Calculated properties

According to PBEsol, orthorhombic ordered Si0.5Ge0.5O2 (space group C2221, orthorhombic) has a V/N of 14.6 Å³/atom.

According to r²SCAN+rVV10, monoclinic MoReS4 (space group C2/m, monoclinic) has a density of electronic states g(E) within roughly 0.4 eV on either side of the Fermi level of 0.395 states/eV per atom.

According to PBEsol, the (001) surface of MnP-type palladium monosilicide (t_film = 15.2 Å) has a surface energy γ of 1.81 J m-2.

According to PBE+D3(BJ), a neutral O interstitial in Pt3SSe5 (space group P3m1) (36-atom cell) has a density of electronic states g(E) within roughly 0.4 eV on either side of the Fermi level of 0.214 states/eV per atom.

At the PBE level, a (100)-oriented film of TiGa3 (~8 Å thick, outermost Ga replaced by Al) shows a calculated bandgap energy of 0.00 eV.

According to r²SCAN, Ba3N (space group P-31m) has a length of lattice vector a of 7.758 Å and a unit cell dimension c of 7.029 Å.

According to PBEsol, a neutral P vacancy in trigonal Ga3PSb2 (space group P3m1, trigonal) (24 atoms/cell) has an average outward displacement of the defect's nearest neighbors of -0.524 Å and a max. displacement of host atoms of 1.992 Å.

At the SevenNet-l3i5+D3(BJ) (machine-learned potential) level, the (100) surface of PbMgO2 (space group P4/nmm) (8.0 Å film) shows a surface energy γ of 0.91 J m-2.

According to PBE, the (10-10) surface of moncheite (platinum ditelluride) (t_film = 3.5 Å) has a conduction band minimum below the vacuum level of 4.40 eV.

At the PET-OMat-S (machine-learned potential) level, Mn2RuGe (space group Ama2) shows a Voigt–Reuss–Hill shear modulus of 95.25 GPa and a modulus of elasticity (Hill average) of 243.2 GPa.

At the PBEsol level, the (110) surface of orthorhombic IrCo2Ag (space group Pmmm, orthorhombic) (t_film = 4.3 Å) shows a density of electronic states g(E) within roughly 0.2 eV on either side of the Fermi level of 1.130 states/eV per atom, a spin polarization near the Fermi level of -49.81 % and a largest local magnetic moment (spin contribution) of 1.941 Bohr magnetons.

According to PBEsol, the (001) surface of germanium-I (H-passivated thin film, t = 10.0 Å) has a z_max − z_min of the non-H nuclei in the slab of 8.430 Å and a closest contact distance among atoms other than hydrogen of 2.442 Å.

According to r²SCAN, the (100) surface of tetragonal LuOs2Si2 (space group I4/mmm, tetragonal) (t_film = 8.2 Å) has a WF of 4.67 eV.

According to LDA+SOC, an atomically thin sheet of trigonal MoSSe (space group P-3m1, trigonal) (4 layers thick) has a calculated bandgap energy of 0.59 eV. In the lab, MoSSe (P3m1) shows a band gap of 1.96 eV (film, 1 layer, 13 K, scanning tunnelling spectroscopy).

At the AM05 level, orthorhombic Hf3ZnN (space group Cmcm, orthorhombic) shows a density of electronic states g(E) within roughly 0.4 eV on either side of the Fermi level of 0.598 states/eV per atom.

At the MACE-MPA-0 (machine-learned potential) level, a neutral In-on-Ga antisite (next to 1 As and 3 P) in monoclinic In2Ga3P3As2 (space group Cm, monoclinic) (30-site supercell, all Δμ = 0 relative to the elemental phases) shows a ΔEf of 0.33 eV.

According to MEAM (force field), L12 FeNi3 (space group Pm-3m, cubic) (remark: doubtful: the cell and its end members may not have kept one structure) has an enthalpy of mixing ΔH_mix with respect to pure Fm-3m nickel and Fm-3m iron of -99.01 meV atom⁻¹.

According to SCAN, a neutral Sb-on-As antisite in tetragonal ordered AlAs0.5Sb0.5 (space group P-4m2, tetragonal) (32-site supercell, all Δμ = 0 relative to the elemental phases) (remark: doubtful: it includes the strain energy of another functional's geometry) has a ΔEf of 0.63 eV.

According to PBEsol, the (100) surface of monoclinic PtNiGeSi (space group P21, monoclinic) (t_film = 14.6 Å) (remark: doubtful: it includes the strain energy of another functional's geometry) has a surface energy γ of 0.89 J m-2.

At the r²SCAN+D3(BJ) level, an atomically thin sheet of 3R-molybdenum(IV) selenide (space group R3m, rhombohedral) (2 layers thick) (remark: doubtful) shows a conduction band minimum below the vacuum level of 3.98 eV.

At the PBE0@PBE level, the (110) surface of B3 aluminum monophosphide (t_film = 9.7 Å) shows an ionization potential of 6.54 eV.

At the PBE0 level, rhombohedral scandium sesquioxide (space group R-3c, rhombohedral) shows a calculated bandgap energy of 6.84 eV. In experiments on Sc2O3 (cubic, Ia-3), the band gap is 6.0 eV.

According to PBE, Co4NiSi10 (space group P-1) has a density of electronic states g(E) within roughly 0.4 eV on either side of the Fermi level of 0.291 states/eV per atom.

According to PBEsol, a Zr atom occupying a Sr lattice site in CaCu5-type SrCu5 (16.7% Zr-doped) has a length of lattice vector a of 5.097 Å, a unit cell dimension c of 3.989 Å, an average distance from the impurity site to the 18 nearest atoms of 3.055 Å and a change in average atomic volume of -2.327 %.